Calculated properties

## rock salt GeSe
PET-MAD-S 1.6 (machine-learned potential) results
volume: 22.4 Å³ per atom
measured: GeSe (Pnma): volume = 22.57 Å³/atom (diffraction)

## Lu3SeP2 [Immm]
HSE06 results
density of states within about 0.2 eV of the Fermi level: 0.199 states/eV per atom